Computed values

According to rev-vdW-DF2, 1T-HfS2 (-1.5% [11-20] uniaxial strain) (remark: without LO-TO splitting) has a top zone-centre optical mode of 332 cm-1. Measurements on unstrained HfS2 (P-3m1) find a highest zone-centre phonon of 336 cm⁻¹ (single crystal, Raman scattering).
According to HSE06+BSE, Li2N3Br in P4/mbm has a binding energy Eb of the lowest-energy direct exciton of 1.278 eV, an energy of the lowest optically active exciton of 3.425 eV and an index of refraction at 589 nm (excitons included) of 2.016.
According to DD-r²SCANH, YGaF6 in Fm-3m (+1% biaxial strain in the (001) plane) has a calculated E_gap of 13.0 eV.
At the LDA level, orthorhombic IrAg3 in Cmmm, orthorhombic shows a calculated E_gap of 0.0 eV.
At the PET-OMat-S (machine-learned potential) level, tetragonal Be2MgCdSe4 in I-4, tetragonal shows a lowest optical-branch frequency at the BZ center (negative for an imaginary mode) of 76.42 cm-1.
According to SevenNet-l3i5 (machine-learned potential), orthorhombic Sc3In2AlN6 in Amm2, orthorhombic has a mean atomic volume of 12 A^3/atom.
At the PBEsol level, monoclinic Ca2Ga3Zn in Cm, monoclinic shows an electron-phonon coupling strength λ of 0.365 and a mean free path of electrons at 300 K of 7.998 nm.
According to PBEsol+SOC, orthorhombic FrCsPtH2 in Cmcm, orthorhombic (remark: doubtful: it includes the strain energy of another functional's geometry) has a ΔEf of -0.2 eV atom⁻¹.
According to HSE12, tetragonal SiS2 in I-42d (+1.12% shear strain between [110] and [001]) has a calculated E_gap of 4.5 eV.
At the PET-OMat-S (machine-learned potential) level, trigonal V2Os in P-3m1, trigonal shows a mean atomic volume of 14 A^3/atom.
According to LDA, orthorhombic TaNb3Mo4 in Pmmm, orthorhombic (-0.8% [010] uniaxial strain) has an electronic DOS in a window of about ±0.2 eV centered on the Fermi energy of 0.609 states/eV per atom.
At the PET-MAD-S 1.6 (machine-learned potential) level, hexagonal NbSi2 (remark: without LO-TO splitting) shows a top zone-centre optical mode of 375 cm-1.
At the r²SCANh level, orthorhombic ScIn2AlN4 in Amm2, orthorhombic shows a calculated minimum direct band gap of 2.317 eV.
At the LDA level, trigonal Hf2CN4 in P-3m1, trigonal (remark: without LO-TO splitting) shows a top zone-centre optical mode of 2126 cm-1.
According to SevenNet-0 (machine-learned potential), cubic IrIn2 in Fm-3m, cubic has a vL (polycrystal) of 3.251 km s⁻¹, a S-wave velocity of the polycrystalline material of 1.223 km s⁻¹ and a Debye temperature (elastic) of 147.1 K.
According to revTPSS, tetragonal Sc2GaAl2N5 in I-4m2, tetragonal has an electron effective mass of 0.42 m₀.
At the TPSS level, orthorhombic Hf2N2Te in Immm, orthorhombic (remark: doubtful) shows an electron effective mass of 0.35 m₀.
According to r²SCAN+SOC, orthorhombic Pb3SnS2Se2 in Cmmm, orthorhombic (pressure: 6 GPa) has a mean atomic volume of 25 A^3/atom.
According to PET-MAD-S 1.6 (machine-learned potential), tetragonal Al3N2P in I-4m2, tetragonal has a lowest optical-branch frequency at the BZ center (negative for an imaginary mode) of 198.8 cm-1.
At the rVV10 level, trigonal SiGeS2Se2 in P-3m1, trigonal shows an electronic DOS in a window of about ±0.2 eV centered on the Fermi energy of 0.226 states/eV per atom, a modulus of rigidity (Hill average) of 17.45 GPa, an E_VRH of 45.61 GPa, an elastic stiffness coefficient c11 of 119.1 GPa, an elastic stiffness coefficient c12 of 53.60 GPa and an elastic stiffness coefficient c13 of 13.53 GPa.
At the PBEsol level, monoclinic ZnN6 in C2, monoclinic (-2.4% biaxial (001) strain at constant perpendicular cell length) (remark: without LO-TO splitting) shows a top zone-centre optical mode of 2227 cm-1.
According to r²SCAN+D3(BJ), rhombohedral InS in R-3m, rhombohedral ((0001)-plane biaxial strain: -1%) has a calculated E_gap of 1.4 eV. In experiments on unstrained InS (orthorhombic, Pnnm), the band gap is 1.9 eV.
According to GFN1-xTB (tight binding), GeSi11C2 in R3m has a calculated E_gap of 0.0 eV.
According to HSE06, cubic Mo3Ni in Pm-3n, cubic (lattice fixed to that of Ta3Ni) has a spin polarization around the Fermi energy of -9.49 % and a largest single-site spin moment (m_max) of 0.343 μ_B.
At the LDA level, tetragonal SrRhGa3 in I4mm, tetragonal shows a mean atomic volume of 19 A^3/atom.
According to PBEsol, rhombohedral SrCu in R-3m, rhombohedral has a ΔEf of -0.1 eV atom⁻¹.
At the PBEsol+SOC level, hexagonal Nb3Co2Ga3 in P-62m, hexagonal shows a net magnetization of 0.2 μB/atom.
At the PET-MAD-S 1.6 (machine-learned potential) level, LaAg3Al2 in Cmmm shows a mean atomic volume of 20 A^3/atom. In the lab, LaAg3Al2 (P6/mmm) shows a volume of 20.21 Å³/atom (diffraction).
At the mBEEF level, monoclinic KTlS in P21/m, monoclinic shows a mean atomic volume of 33 A^3/atom.
At the PBEsol level, tetragonal Pt4Pd3Si in I4/mmm, tetragonal shows a lowest optical-branch frequency at the BZ center (negative for an imaginary mode) of 74.29 cm-1.
At the OFR2 level, tetragonal Zr2CoAl8 in P4/mmm, tetragonal shows an electronic DOS in a window of about ±0.4 eV centered on the Fermi energy of 0.361 states/eV per atom.
According to LDA, monoclinic I2BrF in C2/m, monoclinic (remark: doubtful: it includes the strain energy of another functional's geometry) has a ΔEf of -0.8 eV atom⁻¹.